Computed values

Crystal	Space group	System	Functional	Remark	Calculated minimum direct band gap [eV]	observed
trigonal ordered Hf0.2Ti0.8S0.6Se1.4	P3m1	+2.4% biaxial strain in the (0001) plane	r2SCAN+D3(BJ)	doubtful: the gap is so narrow that the bands may be crossed or inverted	0.163	-
hexagonal BN	P-6m2	started as P-6m2	GFN1-xTB (tight binding)	-	3.972	BN (hexagonal (layered), P63/mmc): smallest direct gap 6.42 eV (film, 300 K, photocurrent excitation spectroscopy)
tetragonal KMgSb	P4/nmm	-	GW (G₀W₀@PBE)	-	1.834	-
rhombohedral ordered Ge0.2Si0.8C	R3m	-	DFT (PBEsol)	-	2.580	-
monoclinic ordered Ge0.5Si0.5O2	P2_1	-	GLLB-SC	-	7.094	-
rhombohedral MoSeTe	R3m	-	r2SCAN meta-GGA	-	1.477	-
rhombohedral InGa2N3	R3	-	rev-vdW-DF2	-	0.609	-
monoclinic ordered Mg0.5Zn0.5O	C2/m	-1.2% uniaxial strain along [100]	HSE06@PBE	-	4.381	Mg0.5Zn0.5O (alloy, P63mc): band gap 4.5 eV (film)
HfO2	Pca21	-	HSE06 hybrid DFT	-	6.241	HfO2 (monoclinic, P21/c): smallest direct gap 5.61 eV (powder, 300 K, diffuse reflectance)
zinc-blende CdSe	F-43m	-0.75% biaxial strain in the (111) plane	PBEsol0	-	1.791	unstrained CdSe (zincblende, F-43m): band gap 1.7 eV (300 K)
trigonal ordered Ga0.5Al0.5N	P3m1	-2% biaxial strain in the (0001) plane	GLLB-SC	-	4.216	-
rhombohedral MnZrO3	R-3	-	DFT (PBEsol)	-	1.960	-
orthorhombic TaMo2ReS8	Imm2	-	optB88-vdW	-	1.372	-
orthorhombic GaN	Fmm2	-	DFT (PBEsol)	-	1.644	GaN (wurtzite, P63mc): band gap 3.4 eV (optical)
PbFCl-type BiOBr	-	-	HSE06@PBE	-	3.263	smallest direct gap 3.0 eV (293 K, optical absorption)
wurtzite AlP	-	-2.4% biaxial strain in the (11-20) plane	PBE0@PBE	-	3.651	unstrained AlP (cubic, F-43m): smallest direct gap 3.6 eV (4.2 K, at Γ point)
orthorhombic HfWO5	Pmn2_1	+1% biaxial strain in the (010) plane	HSE06@PBE	-	2.498	-
LiAgS2	Pnnm	-	r2SCAN meta-GGA	-	0.943	-
AlInGa2O6	P-3m1	-	DFT (PBE)	-	2.065	-
rhombohedral MgInAlO4	R3m	+1% uniaxial strain along [1-100]	HSE06 hybrid DFT	-	4.475	-
LuScO3	Pnma	on the lattice of GdScO3	HSE03	-	5.915	-
orthorhombic YTaO4	Cmmm	-	r2SCAN0	-	5.284	YTaO4 (C2/c): band gap 5.0 eV (transmittance)
cubic perovskite LaAlO3	-	-	DFT (PBE)	-	3.624	LaAlO3 (perovskite, R-3c): band gap 5.6 eV
orthorhombic ordered Y2Hf0.5Zr0.5O5	Amm2	-	HSE06@PBE	-	5.974	-